{"compound": "ordered Mg0.5Zn0.5S", "space_group": "I-42d, tetragonal", "system": "+1% [110] uniaxial strain", "method": "HSE06", "theoretical min. direct gap [eV]": 3.849, "elastic strain energy [meV/atom]": 0.463, "uniaxial stress (+ tensile, − compressive) [GPa]": 0.695}
{"compound": "CCl2F2 (dichlorodifluoromethane)", "space_group": "Fdd2, orthorhombic", "method": "DD-r2SCANH", "theoretical min. direct gap [eV]": 10.34}
{"compound": "AgRhS2", "space_group": "P3m1, trigonal", "method": "PBEsol", "theoretical min. direct gap [eV]": 0.746}
{"compound": "AgCuAl2Te4", "space_group": "I-4, tetragonal", "method": "MN15-L", "theoretical min. direct gap [eV]": 1.834}
{"compound": "IrSF", "space_group": "P3m1, trigonal", "method": "PBEsol+D3(BJ)-ATM+SOC", "theoretical min. direct gap [eV]": 1.391}
{"compound": "ZnPbF6", "space_group": "R-3, rhombohedral", "method": "vdW-DF-cx", "theoretical min. direct gap [eV]": 2.037}
{"compound": "ilmenite-type magnesium metagermanate", "space_group": "R-3, rhombohedral", "system": "(10-10) in-plane biaxial strain of +1.5%", "method": "rev-vdW-DF2", "theoretical min. direct gap [eV]": 4.112, "expt.": "unstrained MgGeO3 (Pbca): optical gap = 5.68 eV (polycrystal, 295 K, diffuse reflectance)"}
{"compound": "Cu2CdGeSeTe3", "space_group": "Cm, monoclinic", "system": "(001) in-plane biaxial strain of -0.75%", "method": "HSE03+SOC", "theoretical min. direct gap [eV]": 0.380}
{"compound": "Hg2AsI2", "space_group": "P-1, triclinic", "system": "fixed Hg2SbI2 cell", "method": "DD-PBE0", "theoretical min. direct gap [eV]": 2.733}
{"compound": "ordered HgSe0.2Te0.8", "space_group": "Imm2, orthorhombic", "system": "fixed Cd5SeTe4 cell", "method": "r2SCAN0", "theoretical min. direct gap [eV]": 0.404}
{"compound": "PbCdSnSe3", "space_group": "P3m1, trigonal", "method": "CAM-B3LYP", "theoretical min. direct gap [eV]": 2.889}
{"compound": "MgBeZn2S4", "space_group": "P3m1", "method": "HSE06", "theoretical min. direct gap [eV]": 3.998}
{"compound": "AgAu2TeSe3Br", "space_group": "Cm, monoclinic", "method": "HSE06", "remark": "doubtful: it relaxed to a cell whose proportions differ from the given one's by over 8%", "theoretical min. direct gap [eV]": 1.762}
{"compound": "trigonal silver dicyanamide (AgC2N3)", "system": "+3% [1-100] uniaxial strain", "method": "HSE06", "theoretical min. direct gap [eV]": 4.705}
{"compound": "BaLa2TiO6", "space_group": "C2/m, monoclinic", "method": "HSE06", "theoretical min. direct gap [eV]": 4.644}
{"compound": "B2AsSb", "space_group": "R3m, rhombohedral", "system": "+1.5% [1-100] uniaxial strain", "method": "PBEsol", "theoretical min. direct gap [eV]": 1.176}
{"compound": "LiAg3I4", "space_group": "I-42m", "system": "+3% biaxial strain in the (001) plane", "method": "r2SCAN", "theoretical min. direct gap [eV]": 2.359}
{"compound": "CaBeF4 (calcium fluoroberyllate)", "space_group": "I41/a, tetragonal", "system": "under +3.6% shear between [110] and [001]", "method": "AM05", "theoretical min. direct gap [eV]": 8.203}
{"compound": "Mg2Al2S2Se3", "space_group": "P-3m1, trigonal", "method": "LDA", "theoretical min. direct gap [eV]": 1.351}
{"compound": "B2PAs", "space_group": "Pmc21, orthorhombic", "system": "(001) in-plane biaxial strain of -1.2%", "method": "GFN1-xTB (tight binding)", "theoretical min. direct gap [eV]": 2.506}
{"compound": "GeClBr", "space_group": "Pnma", "method": "vdW-DF", "theoretical min. direct gap [eV]": 2.857}
{"compound": "ordered In0.75Ga0.25Se", "space_group": "R3m, rhombohedral", "system": "(0001) in-plane biaxial strain of +3%", "method": "evGW0@r2SCAN", "theoretical min. direct gap [eV]": 0.596}
{"compound": "Ca2CuO2Br", "space_group": "R-3m, rhombohedral", "system": "fixed Ca2CuO2Cl cell", "method": "WC", "theoretical min. direct gap [eV]": 2.711}
{"compound": "In3GaP3As", "space_group": "Cm, monoclinic", "system": "fixed In3GaP3Sb cell", "method": "PBEsol", "remark": "doubtful: the gap is so narrow that the bands may be crossed or inverted", "theoretical min. direct gap [eV]": 0.035}
{"compound": "ordered Mg0.6Zn0.4O", "space_group": "I4/mmm, tetragonal", "system": "under +5.4% shear between [001] and [100]", "method": "B3LYP", "theoretical min. direct gap [eV]": 5.120}
{"compound": "Li2PbSe3", "space_group": "Imm2, orthorhombic", "method": "HSE06", "theoretical min. direct gap [eV]": 1.419}
{"compound": "CuPt-ordered In0.5Ga0.5P", "space_group": "R3m, rhombohedral", "system": "(10-10) in-plane biaxial strain of +2%", "method": "HSE06", "theoretical min. direct gap [eV]": 1.242, "expt.": "unstrained In0.5Ga0.5P (CuPt-ordered, R3m): band gap = 1.85 eV (298 K, ordered alloy, smallest gap observed)"}
{"compound": "B1 magnesium telluride", "method": "GW (G0W0@HSE06)", "theoretical min. direct gap [eV]": 3.463, "expt.": "MgTe (F-43m): band gap = 3.6 eV"}
{"compound": "K2GeCl6", "space_group": "I4/m, tetragonal", "system": "under +1.5% shear between [100] and [001]", "method": "HSE06", "theoretical min. direct gap [eV]": 3.340}
{"compound": "K2HgSnSe4", "space_group": "I-42m, tetragonal", "system": "(001) in-plane biaxial strain of -3%", "method": "r2SCANh", "theoretical min. direct gap [eV]": 2.468, "elastic strain energy [meV/atom]": 9.151, "mean in-plane stress σ∥ (positive = tensile) [GPa]": -1.743}
{"compound": "CdHgZn2Te4", "space_group": "P3m1", "method": "B3LYP", "theoretical min. direct gap [eV]": 1.353}
{"compound": "Ca3SSe2", "space_group": "P-3m1, trigonal", "system": "fixed Sr3SSe2 cell", "method": "HSE06", "theoretical min. direct gap [eV]": 3.511}